Calculated properties

[MACE-MPA-0 (machine-learned potential)] Ca2PdAl3 (R-3m): elastic tensor component C44 = 40.60 GPa, Poisson's ratio (Hill) = 0.245, aggregate compressional wave velocity VP = 5.743 km s⁻¹, transverse sound velocity vt of the polycrystalline aggregate = 3.337 km s⁻¹, θD from elastic constants = 403.5 K
[SG4] LaTaO4 (Cmc21), -1.5% biaxial strain in the (100) plane: mean atomic volume = 13.2 Å³/atom [experimental value: unstrained LaTaO4 (Cmc21): volume 13.61 Å³/atom (diffraction)]